Calculated properties

HSE06 gives antifluorite lithium oxide a calculated band gap of 6.67 eV. Experimentally, Li2O (Fm-3m) has a band gap of 8.0 eV.

rVV10 gives CuC2NH2Br [P-1] (-1.2% biaxial strain in the (010) plane) a calculated band gap of 0.89 eV.

HISS gives ZrPtIn [P6₃/mmc] a calculated band gap of 0.00 eV.

HSE06 gives Pb₂CdS₂Se [P-3m1] (under 2 GPa pressure) a calculated band gap of 1.08 eV.

LDA gives Ba₂CaTaO₆ [C2/m] a calculated band gap of 0.00 eV.

PBEsol predicts that Y₂Ru₂GeSi [P4mm] (under 4 GPa pressure) has a calculated band gap of 0.00 eV.

evGW@r²SCAN gives SrMoSe₄ [I4₁/a] a calculated band gap of 1.61 eV.

PBEsol predicts that TaRu₂Co [P4/mmm] has a calculated band gap of 0.00 eV.

PBEsol gives Sr4SSe3 [Cmmm] (on the lattice of Ba4SSe3) a calculated band gap of 2.32 eV.

r2SCAN gives Ta₂Se₃ [P2₁/m] (ε_biax = -1% in the (010) plane) a calculated band gap of 0.00 eV.

HSE06 gives Rb₂VI₃F [Immm] a calculated band gap of 2.86 eV.

HSEsol gives Ti₃V₃Mo₂WCo₃ [Imm2] a calculated band gap of 0.00 eV.

HSE06 predicts that HfTaNbIr [F-43m] has a calculated band gap of 0.00 eV.

HSE06 gives Fe₇Al₂ [P-3m1] (under 3 GPa pressure) a calculated band gap of 0.00 eV.

HSE06 gives Ba₃As₂P₄N₈O₆ [P-1] (uniaxial strain ∥ [001]: -2.4%) a calculated band gap of 5.40 eV.

DD-r²SCANH predicts that AlInGaBAs₄ [Pm] (under 3 GPa pressure) has a calculated band gap of 1.00 eV.

HSE06 predicts that Ag2ZnSiS4 [Pc] (-3% uniaxial strain along [001], other dimensions held) has a calculated band gap of 3.02 eV. When unstrained Ag2ZnSiS4 (monoclinic, Pc) is measured, the band gap is 3.28 eV (direct).

M06-SX gives MgZn₄SeTe₄ [Imm2] (uniaxial strain ∥ [001]: +1.2%) a calculated band gap of 2.34 eV.

HSE06 predicts that Ti₄S₅Se₃ [Pm] (keeping the Zr₄S₅Se₃ lattice) (remark: doubtful: a control may not isolate what it is meant to, or may not be quite as described) has a calculated band gap of 1.06 eV.

MS2 gives TiAuIn₂ [P4/mmm] (-3.6% uniaxial deformation along [001], cell otherwise fixed) a calculated band gap of 0.00 eV.

rev-vdW-DF2 predicts that YbCo₂Ge₂ [I4/mmm] (remark: 4f levels left out) has a calculated band gap of 0.00 eV.

HSE06 gives Ba3SrCaO5 [Cm] a calculated band gap of 3.72 eV.

optPBE-vdW predicts that Ca₂In₃GaTe₈ [Pm] (ε_biax = +3.6% in the (010) plane, all other strains zero) has a calculated band gap of 0.72 eV.

HSE06+D3(BJ) gives Sc2SiGeSe6 [R3] (-1.5% biaxial strain in the (0001) plane) a calculated band gap of 1.70 eV.

PBEsol gives xenotime-type lutetium phosphate (uniaxial strain ∥ [001]: -1.5%) a calculated band gap of 6.07 eV. As measured, unstrained LuPO4 (I41/amd) has a band gap of 8.27 eV (approximate).

HSE06 predicts that Na₂YBiO₄ [P2/m] has a calculated band gap of 3.11 eV.

M05-2X predicts that BaTiN₂ [I-42d] has a calculated band gap of 5.29 eV.

PBEsol gives RuCoAl [Cmcm] (+1.6% biaxial strain in the (001) plane) a calculated band gap of 0.00 eV.

LC-ωPBE+SOC predicts that Ba2Sc2O5 [P4/mmm] (on the lattice of Ba2In2O5) has a calculated band gap of 8.05 eV.

PBEsol predicts that Cs3H2F [Immm] (+1.5% biaxial strain in the (001) plane, other dimensions held) has a calculated band gap of 2.65 eV.

WC predicts that La₂Pt₂Mg [C2/m] has a calculated band gap of 0.00 eV.

HSE06 predicts that In₃AlAs₄ [P3m1] (keeping the In₃AlP₄ lattice) has a calculated band gap of 1.46 eV.